Calculated properties

1. monoclinic CuHgF7 in P21, monoclinic: SCAN average volume per atom 13.9 Å³/atom
2. calcite-type ScBO3: DFT-r2SCAN average volume per atom 10.0 Å³/atom; vs expt.: volume 9.93 Å³/atom (diffraction)
3. monoclinic NdYSc2O6 in Pm, monoclinic: DFT-r2SCAN (remark: 4f levels left out) calculated band gap 3.78 eV
4. triclinic Ge3MoN3 in P-1, triclinic: DFT-r2SCAN average volume per atom 14.0 Å³/atom
5. trigonal Te2S in P3m1, trigonal: r²SCAN+rVV10 enthalpy of formation 0.08 eV/atom
6. rhombohedral PtGaAl(01-15) in R-3m, rhombohedral: DFT-r2SCAN surface energy γ 1.30 J/m2
7. orthorhombic Mo3B in Cmcm, orthorhombic: DFT-r2SCAN average volume per atom 13.1 Å³/atom
8. tetragonal TlNdVN3 in P4/nmm, tetragonal, NSP calculation: DFT-r2SCAN mass density 7.67 g/cm³, DOS at E_F 0.094 per eV per atom
9. hexagonal Ge2Te in P63/mmc, hexagonal: r²SCAN+rVV10 mass density 6.61 g/cm³, signed distance to the hull of all other phases (positive above) 272 meV atom⁻¹, cohesive energy of the solid 3.32 eV/atom, DOS at E_F 0.43 per eV per atom
10. monoclinic FePb2Sb in C2/m, monoclinic: r²SCAN+rVV10 (remark: the magnetic order is undecided) largest atomic magnetic moment 2.84 μ_B, magnetisation μ_0M 0.29 T, spin polarization ratio at the Fermi energy (absolute value) 11 %, E(lowest non-FM order) − E(FM) 0.0 meV per magnetic atom
11. monoclinic CsTl3In4Se6(10-1) in C2/m, monoclinic: r²SCAN+rVV10 (remark: perhaps lowered by a distortion) surface energy γ 0.37 J/m2
12. rhombohedral HgTiO3 in R-3, rhombohedral: r²SCAN+U net spin moment 0.00 μB/atom
13. Ca2ZnO3 in Cmc21: DFT-r2SCAN mass density 3.65 g/cm³, signed distance to the hull of all other phases (positive above) 99 meV atom⁻¹, cohesive energy of the solid 4.94 eV/atom
14. cubic MnFe5(110) in F-43m, cubic: DFT-r2SCAN WF 3.96 eV
15. rhombohedral Sc2Te3 in R-3c, rhombohedral, NSP calculation: r²SCAN+rVV10 enthalpy of formation -1.41 eV/atom
16. tetragonal ErYO2(SeO4) in I41/a, tetragonal: r²SCAN+rVV10 (remark: 4f levels left out) calculated minimum direct energy gap 3.49 eV